rSCAN run on rhombohedral HfTaC2 [R-3m, #166] finished: computed electronic band gap = 0.00 eV
HSE06@PBE run on 2H-tin disulfide, -2.4% biaxial strain in the (0001) plane finished: computed electronic band gap = 2.12 eV [measured: unstrained SnS2 (CdI2 type, berndtite, P-3m1): band gap = 2.2 eV]
PBEsol run on In3Al3N5P [P3m1], on the lattice of Ga3Al3N5P finished: computed electronic band gap = 0.00 eV
HSEsol run on cubic InFeO3 [Pm-3m, #221] finished: computed electronic band gap = 0.00 eV
r2SCAN run on NaCl-type tin antimonide, +2% uniaxial strain along [111] finished: computed electronic band gap = 0.00 eV [measured: unstrained SnSb (alloy, R-3m): band gap = 0 eV (metallic, no gap)]
HSE06 run on orthorhombic Al4PN2Sb [Pmm2, #25] finished: computed electronic band gap = 0.00 eV
RPBE run on trigonal NbSi5C3Ge3 [P3m1, #156], +3.6% biaxial strain in the (0001) plane finished: computed electronic band gap = 0.00 eV
HSE06@PBE run on CaCl2 [R-3m], on the lattice of CdCl2 finished: computed electronic band gap = 6.67 eV [measured: unstrained CaCl2 (Pnnm): band gap = 10.5 eV (single crystal, XPS and quantum yield)]
WC run on Sn2NBr, two-dimensional structure, +1.6% uniaxial strain in its plane, at right angles to a shortest lattice vector, other dimensions held finished: computed electronic band gap = 0.68 eV
LDA run on Fe2CoNi [P4/mmm], -0.75% uniaxial strain along [100] finished: computed electronic band gap = 0.00 eV
PBE run on rhombohedral BaAg2Pb [R-3m, #166], -3% uniaxial strain along [0001], other dimensions held finished: computed electronic band gap = 0.00 eV
mBJ run on Bi2FeAlO6 [R3], +1% biaxial strain in the (0001) plane (remark: not the ground state) finished: computed electronic band gap = 2.22 eV
optB88-vdW run on orthorhombic Co2Pt3PdNi2 [Pmm2, #25], -3% biaxial strain in the (100) plane finished: computed electronic band gap = 0.00 eV
GW (G0W0 from PBE) run on tetragonal Al3PAs2 [I-4m2, #119], +3.6% uniaxial strain along [001] finished: computed electronic band gap = 2.01 eV
HSE06@PBE run on tetragonal K3TaNb2O9 [P4mm, #99], +2% uniaxial strain along [110] finished: computed electronic band gap = 3.40 eV
HSEsol run on tetragonal GaAlN2 [P4/mmm, #123] finished: computed electronic band gap = 2.40 eV
r2SCAN run on tetragonal BaCaF4 [P4/mmm, #123], +1% biaxial strain in the (001) plane finished: computed electronic band gap = 6.80 eV
mBJ run on orthorhombic MgMn2Se3 [Cmcm, #63] finished: computed electronic band gap = 1.38 eV
vdW-DF-C09 run on Pb2TiNbO6 [P4/mmm] finished: computed electronic band gap = 0.00 eV
r2SCAN+SOC run on tetragonal TaWAl6 [P4/mmm, #123] finished: computed electronic band gap = 0.00 eV
PBE0@PBE run on trigonal CaMgTe2 [P3m1, #156], +1.2% biaxial strain in the (0001) plane finished: computed electronic band gap = 3.67 eV
r2SCAN run on tetragonal La2ScAlO6 [P4/mmm, #123] finished: computed electronic band gap = 3.44 eV
LDA run on fluorite-type germanium dioxide, at 6 GPa (remark: doubtful: the gap is so narrow that the bands may be crossed or inverted) finished: computed electronic band gap = 0.06 eV [measured: GeO2 (rutile, P42/mnm) at ambient pressure: optical gap = 5.35 eV (direct-allowed transition)]
PBE0@PBE run on ferroelectric sodium nitrite, -3.6% biaxial strain in the (100) plane, other dimensions held finished: computed electronic band gap = 5.16 eV [measured: unstrained NaNO2 (Imm2): optical gap = 3.14 eV (293 K)]